{"formula": "KNaZn₃O₄", "sg": "Cm", "case": "+1.5% biaxial strain in the (001) plane", "xc": "r²SCAN", "first-shell Zn bond distance (max.) [Å]": 2.037, "out-of-plane strain ε_⊥ for the (001) orientation [%]": -1.939}
{"formula": "UV2", "sg": "Fd-3m", "xc": "r²SCAN", "remark": "without LO-TO splitting", "highest phonon wavenumber at q = 0 (without LO–TO splitting) [cm-1]": 331}
{"formula": "BaIn₂SnO₆", "sg": "R3̄", "xc": "r²SCAN", "calculated band-gap energy [eV]": 2.98}
{"formula": "Sc₃Rh₂Pt", "sg": "P4/mmm", "case": "-3% biaxial strain in the (001) plane", "xc": "PBEsol+DMFT", "highest long-lived on-site d-electron moment in the paramagnetic (PM) phase [μB]": 0.000, "max. d-shell μ_inst [μB]": 1.171, "m*/m_band": 1.027}
{"formula": "BaSrGeAs2", "sg": "P21", "case": "-0.75% biaxial strain in the (001) plane", "xc": "GGA-PBEsol", "directionally averaged hole effective mass (harmonic mean) [m₀]": 0.655, "strain energy E_s [meV per atom]": 0.931, "average of the two in-plane principal stresses (tension taken as positive) [GPa]": -0.657}
{"formula": "ZrSnPtS6", "sg": "P3m1", "xc": "r2SCAN+rVV10", "ΔH_f [eV atom⁻¹]": -0.98}
{"formula": "TiPd", "sg": "P4/nmm", "xc": "AM05", "average DOS within approximately ±0.2 eV of the Fermi level [states/eV per atom]": 1.049, "avg. Fermi velocity v_F [10⁵ m/s]": 2.586}
{"formula": "L10 CoPt", "case": "-0.75% biaxial strain in the (001) plane", "lab value": "unstrained CoPt (P4/mmm): net moment 1.2 μB/atom", "xc": "HSE03", "remark": "doubtful: the run may have ended in a false, metastable or unconverged electronic or spin state", "magnetic moment [μ_B/atom]": 1.29}
{"formula": "NaLi2Rh3Se6", "sg": "R-3", "xc": "HSE06", "calculated lowest direct bandgap [eV]": 1.710}
{"formula": "Ni₅CuSb₂", "sg": "R3m", "case": "R3m order with 25% unlike pairs", "xc": "r²SCAN", "average DOS within approximately ±0.4 eV of the Fermi level [states/eV per atom]": 0.741, "total energy with respect to the R3̄m configuration with 100% unlike-atom pairs [meV per atom]": 98.82}
{"formula": "HfMn₂P₂", "sg": "I4/mmm", "xc": "HSE06", "average DOS within approximately ±0.2 eV of the Fermi level [states/eV per atom]": 0.398, "Voigt–Reuss–Hill shear modulus [GPa]": 124.5, "Young's modulus (Voigt–Reuss–Hill average) [GPa]": 317.0, "elastic stiffness constant C11 [GPa]": 408.4, "elastic stiffness constant C12 [GPa]": 142.4, "elastic stiffness constant C13 [GPa]": 152.2}
{"formula": "Fe4Pt5Ni", "sg": "P4/mmm", "xc": "optPBE-vdW", "remark": "doubtful: it includes the strain energy of another functional's geometry", "ΔH_f [eV atom⁻¹]": -0.19}